Benchmark for NiSeO4 (Cmcm)

Volume
- calculated, r²SCAN+rVV10: 11.36 Å³/atom
- calculated, r²SCAN+U: 11.69 Å³/atom
- calculated, PBE+U: 12.44 Å³/atom
- calculated, r²SCAN+U+rVV10: 11.47 Å³/atom
- calculated, r2SCAN meta-GGA: 11.58 Å³/atom
- calculated, DFT (PBE): 12.11 Å³/atom
- lab: 11.58 Å³/atom (diffraction)

Density
- calculated, PBE+U: 4.49 g/cm³
- calculated, r²SCAN+U+rVV10: 4.87 g/cm³
- calculated, r²SCAN+rVV10: 4.91 g/cm³
- calculated, r²SCAN+U: 4.77 g/cm³
- calculated, DFT (PBE): 4.61 g/cm³
- calculated, r2SCAN meta-GGA: 4.82 g/cm³
- lab: 4.808 g/cm³ (NiSO4 type, 298 K, X-ray density, X-ray powder diffraction)

Néel temperature
- calculated, r²SCAN+U: 26 K
- lab: 27 K (orthorhombic)